First-principles data

GFN1-xTB (tight binding) predicts that Ag₃CuI₄ (P-43m, no. 215) has a mean atomic volume of 34 Å³/atom.

DFT (PBEsol) gives ordered Sc₀.₄In₀.₄Ga₀.₂N (R3m, no. 160) a unit cell dimension a of 3.189 angstrom, a lattice constant c of 38.73 angstrom, a volumetric mass density of 6.710 g cm⁻³ and an average distance from each atom to its closest neighbor of 2.232 angstrom.

PBEsol+U gives a 2D sheet of ordered W₀.₅Mo₀.₅O₃ (+0.75% biaxial strain in its plane) (remark: doubtful) an E_vac − E_VBM of 7.9 eV.

DFT (PBE) gives La₅YO₉ (R3, no. 146) (+2.4% biaxial strain in the (0001) plane) a unit cell dimension a of 6.910 angstrom, a lattice constant c of 17.88 angstrom, a volumetric mass density of 6.248 g cm⁻³, an average distance from each atom to its closest neighbor of 2.392 angstrom, a minimum distance from La to its nearest neighbors of 2.350 angstrom and a maximum distance from La to its first-shell neighbors of 2.801 angstrom.

DFT (PBE) predicts that ordered Cd₀.₅Hg₀.₅O (P4/mmm, no. 123) (+3% biaxial strain in the (001) plane, other dimensions held) has an average distance from each atom to its closest neighbor of 2.425 angstrom, a minimum distance from Cd to its nearest neighbors of 2.425 angstrom and a maximum distance from Cd to its first-shell neighbors of 2.508 angstrom.

DFT (PBE) gives anatase TiO₂ (+1.2% biaxial strain in the (001) plane) a calculated band-gap energy of 2.0 eV. In the lab, unstrained TiO2 (anatase, I41/amd) shows a band gap of 3.2 eV (bulk).

SevenNet-0 (machine-learned potential) predicts that ZrVSe₄ (Pc, no. 7) has a mean atomic volume of 22 Å³/atom.

DFT (PBE) gives ordered Zr₀.₇₅Ti₀.₂₅Se₂ (I-42m, no. 121) a calculated direct band gap of 0.350 eV.

r2SCAN meta-GGA predicts that InSe (I4/mcm) has a mean atomic volume of 28 Å³/atom.

DFT (PBEsol) predicts that CuCr₂S₂Te₂ (Cm, no. 8) (-0.75% biaxial strain in the (100) plane) has a DOS near EF (about ±0.4 eV) of 0.341 states/eV per atom, a spin polarization P close to the Fermi level of 38.21 %, a maximum atom-resolved spin moment of 2.823 μ_B, an E_strain of 0.872 meV atom⁻¹ and an average of the two in-plane principal stresses (tension taken as positive) of -0.884 GPa.

PBE+SOC predicts that RuMoCN (P3m1) has a DOS near EF (about ±0.2 eV) of 0.552 states/eV per atom.

revPBE gives Hf₆GaPb (Pm-3, no. 200) (remark: doubtful: it includes the strain energy of another functional's geometry) a ΔEf of 0.0 eV/atom.

DFT (PBE) gives HfNbO4 (P-4m2) a mean atomic volume of 11 Å³/atom.

B3LYP gives 1T-SnSe2 (P-3m1) a calculated direct band gap of 1.860 eV. When it is measured, the smallest direct gap is 1.62 eV (optical measurement).

TPSS predicts that SnGe₂O₆ (C2, no. 5) (remark: doubtful) has a hole effective mass (harmonic mean over directions) of 5.620 m_e.

r2SCAN meta-GGA gives PbSi₂Ge₃ (C222, no. 21) (remark: doubtful: it includes the strain energy of another functional's geometry) a ΔEf of 0.2 eV/atom.